First-principles data

According to r2SCAN, SnCu₂S₃ in Imm2 has a shear modulus of 29.6 GPa, a Young's modulus of 78.3 GPa, a Poisson ratio of 0.32, a density of 4.74 g/cm³, a hydrostatic bulk modulus of 74.5 GPa and a universal anisotropy index of 0.93. In experiments on SnCu2S3 (ZnS type, F-43m), the density is 4.74 g/cm³ (X-ray).
According to r2SCAN, AlZn₂Ir₂NiHf₃ in Amm2 has a colour CIELAB (L*) of 76, a colour CIELAB (a*) of -1, a colour CIELAB (b*) of -1 and a colour CIELAB (C*) of 1.
At the r2SCAN+U level, PuSrLiBr₆ in P-31c shows a mean Bader basin volume (Li) of 4.0 Å³, a mean Bader basin volume (Sr) of 20.2 Å³, a mean Bader basin volume (Pu) of 21.5 Å³ and a mean Bader basin volume (Br) of 41.7 Å³.
At the r2SCAN level, GaBiAsO₆ in P-31c shows a width of hyperbolic range of 0.00 eV and a mean interband ε2 from 800 to 2500 nm of 0.95.
At the r2SCAN level, LaAu2Ge3 in I4/mmm shows a reflectance (450 nm) of 57 %, a reflectance (550 nm) of 58 %, a reflectance (633 nm) of 52 % and a reflectance (650 nm) of 51 %.
At the r2SCAN level, SrBa₅O₆ in C2/m shows an elastic constant (C11) of 130 GPa, an elastic constant (C12) of 50.9 GPa, an elastic constant (C13) of 52.9 GPa, an elastic constant (C22) of 129 GPa, an elastic constant (C23) of 52.7 GPa and an elastic constant (C33) of 127 GPa.
At the r2SCAN+rVV10 level, TlThBr5 in Immm shows a volume of 46 Å³/atom.
At the r2SCAN level, Ga₃Cu₂Sr₂ in C2/m shows a width of hyperbolic range of 0.00 eV and a mean interband ε2 from 800 to 2500 nm of 33.
At the r2SCAN+rVV10 level, NbPo₂ in R3m shows an interband onset of 0.33 eV, a sunlight absorbed by an opaque piece of 60 %, a daylight through a 10 nm film of 36 %, a width of hyperbolic range of 0.00 eV and a mean interband ε2 from 800 to 2500 nm of 9.6.
At the r2SCAN level, YRuGa in Pnma shows an elastic constant (C44) of 32.0 GPa, an elastic constant (C55) of 39.3 GPa and an elastic constant (C66) of 41.8 GPa.
At the r2SCAN level, LaCuMg2Se4 in Cmcm shows a shear modulus of 28.6 GPa, a Young's modulus of 75.2 GPa, a Poisson ratio of 0.31, a density of 5.32 g/cm³, a hydrostatic bulk modulus of 66.6 GPa and a universal anisotropy index of 0.39.
At the r2SCAN+rVV10 shifted to the HSE06 gap level, Cs3AuHF in P21/m shows an onset of direct absorption at 1 per μm of 3.11 eV, a calculated onset above band gap of 0.02 eV, an onset of direct absorption at 10 per μm of 3.39 eV, a direct absorption at 589 nm of 0.00 per μm and an efficiency of an ideal solar cell 0.5 μm thick by direct absorption of 3.3 %.
According to r2SCAN, Sc₈P₄Se₃ in C2/m has a plasma frequency of 2.79 eV, a rms Fermi velocity of 3.52 ×10⁵ m/s, a resistivity times mean free path of 25.3 ×10⁻¹⁶ Ω m², a lowest plasma frequency of 2.55 eV, a highest plasma frequency of 2.98 eV and a resistivity times mean free path along best axis of 22.5 ×10⁻¹⁶ Ω m².
At the HSE06 level, Nb2O5 in C2 shows a calculated least direct gap of 3.89 eV and a calculated band gap with spin-orbit coupling of 3.28 eV. As measured, Nb2O5 (amorphous) has a band gap of 3.4 eV. As measured, Nb2O5 (orthorhombic T-phase, Pbam) has a band gap of 3.42 eV (powder, UV-vis spectroscopy).
According to r2SCAN+rVV10, TaCuSrS₄ in P2₁/m has an electrons per atom (filled shells, Cu 3d) of 9.7, a band centre from the valence band top (filled shells, Cu 3d) of -1.86 eV, an electrons per atom (filled shells, Ta 5d) of 3.7, an electrons per atom (filled shells, S 3p) of 4.8 and a band centre from the valence band top (filled shells, S 3p) of -2.74 eV.
At the r2SCAN+rVV10 level, Cs2LiAgCl4 in P4mm shows a mean Bader basin volume (Cs) of 37.5 Å³, a mean Bader basin volume (Li) of 3.8 Å³, a mean Bader basin volume (Ag) of 20.1 Å³ and a mean Bader basin volume (Cl) of 32.9 Å³.
According to r2SCAN+rVV10 shifted to the HSE06 gap, PuH₂Br₆ in C2/c has a calculated onset above band gap of 0.07 eV, an onset of direct absorption at 10 per μm of 2.13 eV, a direct absorption at 589 nm of 8.8 per μm and an efficiency of an ideal solar cell 0.5 μm thick by direct absorption of 27.9 %.
According to r2SCAN+rVV10, Y2GeSb in Cmcm has a reflectance (450 nm) of 45 %, a reflectance (550 nm) of 42 %, a reflectance (633 nm) of 41 % and a reflectance (650 nm) of 40 %.
According to r2SCAN+rVV10, Rb3TaS4 in Pnma has a mean Bader charge (Rb) of 0.83 e, a mean Bader charge (Ta) of 2.05 e and a mean Bader charge (S) of -1.13 e.
According to r2SCAN+rVV10, BaPdScSe3 in P21/m has a volume of 25 Å³/atom.
According to r2SCAN, Ru₂NpSi₂ in I4/mmm has an elastic constant (C11) of 270 GPa, an elastic constant (C12) of 133 GPa, an elastic constant (C13) of 83.3 GPa, an elastic constant (C33) of 233 GPa, an elastic constant (C44) of 76.7 GPa and an elastic constant (C66) of 128 GPa.
According to r2SCAN, VAg₃Se₄ in Pmn2₁ has a r2SCAN gap without the coupling of 0.53 eV.
According to r2SCAN, gamma-Li₃BN₂ has a bulk modulus of 74 GPa.
According to r2SCAN+rVV10, C₁₀H₅F₃N₄S in P-1 has a mean Bader basin volume (C) of 8.1 Å³, a mean Bader basin volume (H) of 4.7 Å³, a mean Bader basin volume (N) of 16.8 Å³, a mean Bader basin volume (S) of 25.2 Å³ and a mean Bader basin volume (F) of 14.9 Å³.